DFT results

We ran HSE06 on tetragonal ordered Sr0.8Ba0.2O (I4/m) and found that its calculated smallest direct gap is 3.986 eV. We ran HSE06 on rhombohedral MgCd3S2Se2 (R-3m) and found that its calculated band gap is 0.8 eV. We ran r2SCAN+rVV10 on trigonal MnSe (P-3m1) (biaxially strained by +1% in the (0001) plane) and found that its volume is 25 Å³ per atom. In experiments on unstrained MnSe (P63mc), the volume is 24.70 Å³/atom (diffraction). We ran rSCAN on IrO2 (Pa-3) and found that its volume is 10 Å³ per atom. Measurements on IrO2 (P42/mnm) find a volume of 10.68 Å³/atom (diffraction). We ran LDA on tetragonal Pd5SnTe2 (I4/mmm) (+2% (001) biaxial strain, out-of-plane dimension fixed) and found that its density of states within about 0.2 eV of the Fermi level is 0.478 states/eV per atom. When calcite-type FeBO3 (R-3c) (+2% uniaxial strain along [0001]) is calculated with r2SCAN+rVV10, the largest spin moment on one atom is 4.112 μB. Measurements on unstrained FeBO3 (R-3c) find an ordered moment of 4.7 μB (for Fe, 77 K). We ran HISS on BaAu2Si (P63/mmc) (on the lattice of BaNi2Si) and found that its density of states within about 0.2 eV of the Fermi level is 0.337 states/eV per atom. When rhombohedral Ba2PtCu (R3m) (biaxially strained by -0.75% in the (0001) plane) is calculated with optB88-vdW, the density of states within about 0.2 eV of the Fermi level is 0.891 states/eV per atom, the mean Fermi velocity is 3.177 10⁵ m/s, the energy relative to the unstrained cell is 0.700 meV/atom and the mean in-plane stress, positive in tension is -0.544 GPa.